| Compound | Symmetry | Functional | E_f [eV/atom] | experimental value |
|---|---|---|---|---|
| H4B2O4 | P21/c | PET-OMATPES (a learned potential that was trained on r²SCAN), at its own relaxed structure and not DFT's | -1.41 | H4B2O4 (phase not stated): formation enthalpy -335.6 kcal/mol (single crystal, 298 K, reaction calorimetry) |
| antifluorite Na2S | Fm-3m | PET-OMATPES (a learned potential that was trained on r²SCAN), at its own relaxed structure and not DFT's | -1.28 | formation enthalpy -372 kJ/mol (cubic, 298 K) |
| Eu3Fe5O12 (europium iron garnet) | Ia-3d, cubic | r²SCAN+U | -2.33 | - |
| wurtzite MgTe | P63mc | vdW-DF2 | -1.03 | formation enthalpy -208 kJ/mol (powder, tabulated experimental enthalpy) |
| B20 PtAl | P2_13, cubic | vdW-DF3-opt2 | -1.05 | formation enthalpy -47.95 kcal/mol (298 K) |
| alpha-Na2B4O7 | P-1 | revTPSS | -2.35 | formation enthalpy -3291 kJ/mol (triclinic, 298 K) |
| Cs2Ag2TiS4 | P42/mcm | optB86b-vdW | -1.09 | - |
| Be4Si2O7(OH)2 | Cmc2_1, orthorhombic | optB86b-vdW | -2.60 | - |
| Bi2MoO6 | P2_1/c, monoclinic | HSE06, corrected for spin-orbit coupling | -1.45 | - |
| half-Heusler HfPdSn | F-43m | BLYP | -0.64 | - |
| D024 ZrPd3 | P63/mmc | revPBE+D3 | -0.86 | formation enthalpy -338 kJ/mol |
| YNiAl2 | Cmcm, orthorhombic | RPBE | -0.64 | - |
| ErAu2 | I4/mmm, tetragonal | MACE-MPA-0 (a learned potential that was trained on PBE), at its own relaxed structure and not DFT's | -0.89 | - |
| Lu2O3 | Ia-3 | revPBE+D3 | -3.52 | formation enthalpy -1878.2 kJ/mol (298.15 K) |
| WCl4 (tungsten tetrachloride) | C2/m, monoclinic | PBEsol | -0.94 | formation enthalpy -443.1 kJ/mol (298 K) |
| CsCdAuS2 | Cmme, orthorhombic | r²SCAN+rVV10 | -0.88 | - |
| Ni2SiO4 (nickel orthosilicate) | Fd-3m, cubic | r²SCAN+D4 | -2.00 | formation enthalpy -1390 kJ/mol (powder, 298.15 K) |
| Li2WO4 (lithium tungstate) | R-3, rhombohedral | r²SCAN+D4 | -2.44 | formation enthalpy -2.3745 eV/atom (hexagonal, 298 K) |
| Zn2P2S6 (zinc phosphorus trisulfide) | C2/m, monoclinic | r2SCAN | -0.52 | - |
| LaCuOSe (lanthanum copper oxyselenide) | P4/nmm, tetragonal | r2SCAN | -2.23 | - |
| Ba(IO3)2·H2O | C2/c | PBE0 | -1.01 | formation enthalpy -1322 kJ/mol for BaH2I2O7, or -1.142 eV/atom (compiled standard thermodynamic table) |
| Rb(H2SeO3)(HSeO3) | P212121 | r²SCAN+rVV10 | -1.14 | - |
| beta-lead dioxide | P4_2/mnm, tetragonal | RPBE | -0.65 | formation enthalpy -66.12 kcal/mol (β, 298 K) |
| Ba3NiTa2O9 | P-3m1 | PBE+U | -3.08 | - |
| Sc5Si3 | P63/mcm | PBEsol | -0.82 | formation enthalpy -719.1 kJ/mol, or -0.9316 eV/atom (solute-solvent drop calorimetry at 1473 K) |
| B11 TiAg | P4/nmm, tetragonal | PBEsol | -0.08 | formation enthalpy -3.199 kJ/mol (powder, direct synthesis calorimetry) |
| α-copper(I) azide | - | vdW-DF-cx | 0.55 | formation enthalpy 281 kJ/mol |
| LaRh | Cmcm, orthorhombic | r2SCAN | -0.77 | formation enthalpy -113 kJ/mol (298 K, high temperature calorimetry) |
| Mg2GeSe4 | Pnma | optB86b-vdW | -0.86 | - |
| Fe2P-type Pt2Ge | P-62m, hexagonal | r²SCAN-L | -0.31 | - |
| Zr2Co | I4/mcm | LDA | -0.31 | formation enthalpy -79.3 kJ/mol (by direct synthesis calorimetry) |
| HoIr | Pm-3m, cubic | revPBE+D3 | -0.82 | formation enthalpy -161 kJ/mol (298 K, high temperature calorimetry) |